BiSb3Se2Te4 [Cm], (010) surface, 6.3 Å film
functional: r²SCAN+D4
calculated Eg^dir: 0.300 eV

zinc-blende AlAs, neutral aluminum-on-arsenic antisite, aluminum-rich, 54 atoms/cell
functional: GGA-PBE
remark: doubtful: it includes the strain energy of another functional's geometry
E_f: 2.7 eV

epsilon-Cu3Sn(100) surface [Pmmn, No. 59], film 8.5 angstroms in thickness
functional: r²SCAN
WF: 4.7 eV

hexagonal FeGe(10-10) surface [P6/mmm, No. 191], film 10.0 angstroms in thickness
functional: GGA-PBE
surface energy σ: 1.4 J/m²

PdPt5Ge3(010) surface [Amm2, No. 38], film 11.6 angstroms in thickness
functional: GGA-PBE
WF: 5.1 eV

ordered InP0.25As0.75 [P-4m2, No. 115]
functional: GGA-PBEsol
lattice parameter along the a axis: 4.273 Å
length of lattice vector c: 12.06 Å

PtNiCuAl3 [P4mm]
functional: LDA
remark: doubtful: it includes the strain energy of another functional's geometry
ΔEf: -0.6 eV atom⁻¹

A15 Nb3Ga [Pm-3n, No. 223], neutral vacant niobium site, 32 atoms per supercell
functional: r²SCAN+SOC
density of states within about 0.4 eV of the Fermi energy: 1.046 states/eV per atom

α-GaGeTe, 2D slab, 2-layer-thick film
functional: r²SCAN+D3(BJ)
electron affinity (EA): 4.0 eV

Li2Sr2CTe [Pmn21, No. 31], neutral tellurium interstitial, 24 atoms per supercell
functional: GGA-PBEsol
largest displacement magnitude among host-lattice atoms: 1.552 Å

KLuS2 [C2/m, No. 12], bismuth-for-sulfur substitution, (10-10)-oriented, in-plane biaxial strain of -1.5%, 1 of 18 sites doped
functional: GGA-PBEsol
lattice parameter along the a axis: 6.930 Å
b-axis lattice constant: 3.850 Å
length of lattice vector c: 7.462 Å
average bond length at the dopant site (3 nearest neighbors): 3.002 Å
relative variation of the volume per atom: 1.462 %

ordered TiSi0.75Ge0.25 [P2/m, No. 10], neutral vacant titanium site (site 2 of 5), 32 atoms per supercell
functional: SCAN
density of states within about 0.4 eV of the Fermi energy: 0.583 states/eV per atom

MoSeS [Pm], sheet, 1 layer
functional: PBE+D3(BJ)
electron affinity (EA): 4.0 eV

Ag2Cr3Se5STe [P31m, No. 157]
functional: GGA-PBEsol
maximum spin magnetic moment on a single atom: 0.592 μ_B

RuIr2NiAl4 [Pmmm]
functional: PET-OMat-S (machine-learned potential)
atomic volume: 13 Å^3/atom

MoSi2-type Cr2Al
functional: GGA-PBEsol
lattice parameter along the a axis: 2.926 Å
length of lattice vector c: 8.581 Å
calculated density: 5.920 g/cm3
mean nearest-neighbor separation: 2.438 Å
minimum distance between any two atoms: 2.353 Å
measured: a = 3.01 Å (MoSi2 type), density = 5.633 g/cm³ (X-ray)

24H-CdI2 [P3m1], sheet, 3 layers
functional: PBE+D3(BJ)
electron affinity (EA): 3.9 eV

ordered In0.8Ga0.2As [Imm2, No. 44]
functional: LDA
ΔEf: -0.2 eV atom⁻¹

Hf2NbTa2C5 [Imm2]
functional: r²SCAN
ΔEf: -0.9 eV atom⁻¹

ZnFe2O4 [I41/amd], Ni substituting for Fe, 1 in 8
functional: GGA-PBE
remark: doubtful: the moment doesn't fit the electron count, so bands are partly filled on this k-mesh
M_tot per cell: 5.573 μ_B
maximum spin magnetic moment on a single atom: 3.773 μ_B

TiCo2Al2 [I4mm], (110) surface, 4.0 Å film
functional: GGA-PBEsol
density of states within about 0.2 eV of the Fermi energy: 0.987 states/eV per atom

4H-Si [P63/mmc]
functional: GGA-PBE
atomic volume: 20 Å^3/atom
measured: Si (Fd-3m): volume = 20.02 Å³/atom (298 K, diffraction)

Sr2CaO3 [P-3m1, No. 164], neutral vacant calcium site, -2.4% equibiaxial strain in (0001) ∥ cubic {111}, supercell size: 24 atoms, pure elemental reservoirs
functional: GGA-PBE
E_f: 8.1 eV

Zn5S3Se2 [C2]
functional: GGA-PBEsol
minimum distance between any two atoms: 2.322 Å